Simulation summary

* tetragonal Hf$_2$FeCo in #123: r2SCAN volume 16 Å³ per atom
* orthorhombic Mg$_8$RuAu$_2$ in #71: r2SCAN volume 19 Å³ per atom
* tetragonal Sc$_4$TiRh$_5$ in #123: r2SCAN volume 16 Å³ per atom
* monoclinic C$_6$H$_{14}$CuO$_8$ in #14: r2SCAN+rVV10 volume 8 Å³ per atom [observed: volume 8.71 Å³/atom (292 K, diffraction)]